First-principles data

LaRhTe [No. 216] / r2SCAN+rVV10 / volume: 25.2 Å³ per atom
NiMn₂ReO₆ [No. 146] / r2SCAN+U / volume: 10.9 Å³ per atom
Ca5P3H [P63/mcm] / DFT (r2SCAN) / volume: 21.4 Å³ per atom
UIrGe₂ [No. 71] / DFT (r2SCAN) / volume: 19.3 Å³ per atom
CdP4 [P21/c] / r2SCAN+rVV10 / volume: 20.4 Å³ per atom; vs measured: volume = 20.67 Å³/atom (diffraction)
LiCrS₂ [No. 141] / r2SCAN+rVV10 / volume: 15.4 Å³ per atom; vs measured: LiCrS2 (P-3m1): volume = 15.57 Å³/atom (diffraction)
PbU₂O₄Cl₄ [No. 10] / r2SCAN+rVV10 / volume: 23.1 Å³ per atom
CaYV2O6 [P21] / r2SCAN+U / volume: 11.0 Å³ per atom